{"compound": "ScTaO4 (scandium tantalum oxide)", "space_group": "Cmmm", "system": "at the lattice parameters of AlTaO4", "method": "DFT-r2SCAN", "calculated band gap [eV]": 3.26}
{"compound": "Mg2PI", "space_group": "P3m1", "system": "on the lattice of Mg2PBr", "method": "GW (G0W0@PBE)", "calculated band gap [eV]": 3.22}
{"compound": "ordered Si0.5Ge0.5", "space_group": "Cm", "system": "biaxial ε∥ = +1.2%, (001) plane", "method": "DFT-PBEsol", "calculated band gap [eV]": 0.25, "measured": "Si0.5Ge0.5 (alloy, amorphous): optical gap = 1.43 eV (film, hydrogenated a-Si,Ge:H, about 50 at.% Ge, magnetron sputtered, Tauc plot)"}
{"compound": "Ca3LaSi8", "space_group": "P-4m2", "method": "revTPSS", "calculated band gap [eV]": 0.00}
{"compound": "Pt2PdNiSi4 (platinum palladium nickel silicide)", "space_group": "Pm", "system": "biaxial ε∥ = -2.4%, (100) plane", "method": "DFT-PBE", "calculated band gap [eV]": 0.00}
{"compound": "rhombohedral Bi", "space_group": "R-3m", "system": "at 1.5 GPa", "method": "PW91", "calculated band gap [eV]": 0.00, "measured": "Bi (R-3m) at ambient pressure: smallest direct gap = 0.01 eV (0 K, L-point gap of a semimetal, indirect band overlap)"}
{"compound": "HfZr2TiO8", "space_group": "Cm", "method": "DFT (LDA)", "calculated band gap [eV]": 2.83}
{"compound": "MgGeN2", "space_group": "P3m1", "method": "DFT-r2SCAN", "calculated band gap [eV]": 0.61, "measured": "MgGeN2 (Pna21): band gap = 4.28 eV (film, optical transmittance)"}